Computed values

## Zn2TiSnO6 (R3), +1.5% uniaxial strain along [0001]
DFT (PBEsol) results
length of lattice vector a: 5.170 Å
c-axis length: 14.03 Å
crystallographic density Dx: 6.036 g/cm3
mean nearest-neighbour (NN) spacing: 1.955 Å
minimum distance from Zn to its nearest neighbors: 1.967 Å
longest center-to-vertex distance in the Zn coordination polyhedron: 2.235 Å

## ordered In0.75Ga0.25Se0.75S0.25 (No. 156), -4.5% biaxial strain in the (0001) plane
PBE+D3(BJ) results
length of lattice vector a: 3.741 Å
c-axis length: 16.82 Å
crystallographic density Dx: 5.563 g/cm3
mean nearest-neighbour (NN) spacing: 2.543 Å
minimum distance from Ga to its nearest neighbors: 2.475 Å
longest center-to-vertex distance in the Ga coordination polyhedron: 2.607 Å

## Ga3N2P (No. 156)
DFT (PBEsol) results
length of lattice vector a: 3.386 Å
c-axis length: 16.86 Å
crystallographic density Dx: 5.318 g/cm3
mean nearest-neighbour (NN) spacing: 2.030 Å
minimum distance from N to its nearest neighbors: 1.947 Å
longest center-to-vertex distance in the N coordination polyhedron: 2.036 Å

## Cr7HgO12 (R-3)
PBE+U results
length of lattice vector a: 10.37 Å
c-axis length: 6.678 Å

## FePtNi6 (P4/mmm)
DFT (PBEsol) results
length of lattice vector a: 3.550 Å
c-axis length: 7.077 Å
crystallographic density Dx: 11.23 g/cm3
mean nearest-neighbour (NN) spacing: 2.467 Å

## ZnCdPbO3 (No. 99)
r2SCAN+rVV10 results
length of lattice vector a: 4.047 Å
c-axis length: 11.56 Å
crystallographic density Dx: 7.594 g/cm3
mean nearest-neighbour (NN) spacing: 2.153 Å
minimum distance from O to its nearest neighbors: 2.047 Å
longest center-to-vertex distance in the O coordination polyhedron: 2.353 Å

## TiRuPd2Si8 (P2/m), at 4 GPa
r2SCAN meta-GGA results
length of lattice vector a: 6.356 Å
b-axis lattice constant: 3.796 Å
c-axis length: 7.852 Å
crystallographic density Dx: 5.322 g/cm3
mean nearest-neighbour (NN) spacing: 2.465 Å
mean distance d_avg of the 8 nearest atoms from the Pd site: 2.498 Å

## Au3In2Sn3 (No. 6), -3.6% biaxial strain in the (010) plane
DFT (PBE) results
length of lattice vector a: 6.584 Å
b-axis lattice constant: 4.211 Å
c-axis length: 7.337 Å
crystallographic density Dx: 9.866 g/cm3
mean nearest-neighbour (NN) spacing: 2.856 Å
minimum distance from Sn to its nearest neighbors: 2.838 Å

## Ti5NbN6 (P-3m1), +1.5% uniaxial strain along [1-100]
r2SCAN meta-GGA results
length of lattice vector a: 3.041 Å
c-axis length: 14.82 Å
crystallographic density Dx: 5.878 g/cm3
mean nearest-neighbour (NN) spacing: 2.125 Å
minimum distance from Ti to its nearest neighbors: 2.106 Å
longest center-to-vertex distance in the Ti coordination polyhedron: 2.146 Å

## O3-NaCoO2 (R-3m), +0.8% uniaxial strain along [1-100]
r2SCAN meta-GGA results
length of lattice vector a: 2.900 Å
c-axis length: 15.41 Å
crystallographic density Dx: 5.078 g/cm3
mean nearest-neighbour (NN) spacing: 2.028 Å
minimum distance from Co to its nearest neighbors: 1.936 Å
longest center-to-vertex distance in the Co coordination polyhedron: 1.943 Å
observed: unstrained NaCoO2 (O3 three-layer trigonal, R-3m): a = 2.889, c = 15.609 Å (single crystal, hexagonal setting, single-crystal diffraction)

## TiV2NbO8 (No. 35)
DFT (PBEsol) results
length of lattice vector a: 6.504 Å
b-axis lattice constant: 6.554 Å
c-axis length: 5.848 Å
crystallographic density Dx: 4.938 g/cm3
mean nearest-neighbour (NN) spacing: 1.908 Å
minimum distance from Ti to its nearest neighbors: 1.923 Å

## ordered Rb0.75Na0.25MgF3 (No. 229)
DFT (PBE) results
length of lattice vector a: 8.175 Å
crystallographic density Dx: 3.675 g/cm3
mean nearest-neighbour (NN) spacing: 2.211 Å
minimum distance from Na to its nearest neighbors: 2.848 Å
longest center-to-vertex distance in the Na coordination polyhedron: 2.848 Å

## LiHgSn (No. 194)
DFT (PBE) results
length of lattice vector a: 4.979 Å
c-axis length: 6.538 Å
crystallographic density Dx: 7.720 g/cm3
mean nearest-neighbour (NN) spacing: 3.006 Å

## BiSeI (No. 62), +1.6% uniaxial strain along [010]
PBE+D3(BJ) results
length of lattice vector a: 8.645 Å
b-axis lattice constant: 4.276 Å
c-axis length: 10.41 Å
crystallographic density Dx: 7.163 g/cm3
mean nearest-neighbour (NN) spacing: 2.914 Å
minimum distance from Bi to its nearest neighbors: 2.749 Å
observed: BiSeI (Pnma): a = 8.707, b = 4.22, c = 10.584 Å (on the paper's own axes); unstrained BiSeI (Pnma): density = 7.16 g/cm³ (298 K, X-ray)

## W2MoReS8 (P-6m2), -2% biaxial strain in the (0001) plane
PBE+D3(BJ) results
length of lattice vector a: 3.086 Å
c-axis length: 24.35 Å
crystallographic density Dx: 7.495 g/cm3
mean nearest-neighbour (NN) spacing: 2.396 Å
minimum distance from S to its nearest neighbors: 2.387 Å
longest center-to-vertex distance in the S coordination polyhedron: 2.404 Å

## β-NiAl
r2SCAN meta-GGA results
length of lattice vector a: 2.862 Å
crystallographic density Dx: 6.071 g/cm3
mean nearest-neighbour (NN) spacing: 2.478 Å
observed: a = 2.887 Å (B2 (CsCl type), stoichiometric), density = 5.88 g/cm³

## PdNi3Ge4 (No. 6), -2% uniaxial strain along [100]
DFT (PBEsol) results
length of lattice vector a: 5.317 Å
b-axis lattice constant: 3.515 Å
c-axis length: 5.893 Å
crystallographic density Dx: 8.641 g/cm3
mean nearest-neighbour (NN) spacing: 2.358 Å
minimum distance from Ge to its nearest neighbors: 2.295 Å

## SiC (P3m1), at 1.5 GPa
DFT (PBE) results
length of lattice vector a: 3.086 Å
c-axis length: 12.62 Å
crystallographic density Dx: 3.196 g/cm3
mean nearest-neighbour (NN) spacing: 1.890 Å
minimum distance from Si to its nearest neighbors: 1.889 Å
longest center-to-vertex distance in the Si coordination polyhedron: 1.898 Å
observed: SiC (4H, P63mc) at ambient pressure: density = 3.2 g/cm³

## PrMn6Ge4Si2 (No. 191)
DFT (PBE) results
length of lattice vector a: 5.179 Å
c-axis length: 8.179 Å

## Ag5LiF6 (P-3m1), -3% biaxial strain in the (0001) plane
DFT (PBE) results
length of lattice vector a: 3.048 Å
c-axis length: 19.89 Å
crystallographic density Dx: 6.851 g/cm3
mean nearest-neighbour (NN) spacing: 2.385 Å
minimum distance from Ag to its nearest neighbors: 2.486 Å
longest center-to-vertex distance in the Ag coordination polyhedron: 2.517 Å

## ordered Si0.5Ge0.25Sn0.25 (No. 156), +3% biaxial strain in the (0001) plane
DFT (PBE) results
length of lattice vector a: 4.236 Å
c-axis length: 6.735 Å
crystallographic density Dx: 3.926 g/cm3
mean nearest-neighbour (NN) spacing: 2.517 Å
minimum distance from Ge to its nearest neighbors: 2.452 Å
longest center-to-vertex distance in the Ge coordination polyhedron: 2.553 Å

## CuGaCr4S8 (No. 216), +2% uniaxial strain along [111]
DFT (PBE) results
length of lattice vector a: 10.01 Å
crystallographic density Dx: 3.965 g/cm3
mean nearest-neighbour (NN) spacing: 2.341 Å
minimum distance from Cr to its nearest neighbors: 2.374 Å
longest center-to-vertex distance in the Cr coordination polyhedron: 2.451 Å
observed: unstrained CuGaCr4S8 (cubic breathing pyrochlore (A-site ordered spinel), F-43m): a = 9.907 Å (35 K, powder XRD)

## ordered W0.5Mo0.5N (No. 164)
DFT (PBEsol) results
length of lattice vector a: 2.832 Å
c-axis length: 5.694 Å
crystallographic density Dx: 12.92 g/cm3
mean nearest-neighbour (NN) spacing: 2.166 Å

## Pt (Fm-3m)
DFT (PBEsol) results
length of lattice vector a: 3.916 Å
crystallographic density Dx: 21.57 g/cm3
mean nearest-neighbour (NN) spacing: 2.769 Å
minimum distance from Pt to its nearest neighbors: 2.769 Å
longest center-to-vertex distance in the Pt coordination polyhedron: 2.769 Å
observed: a = 3.923 Å (cubic, 300 K), density = 21450 kg/m³ (cubic, 293 K)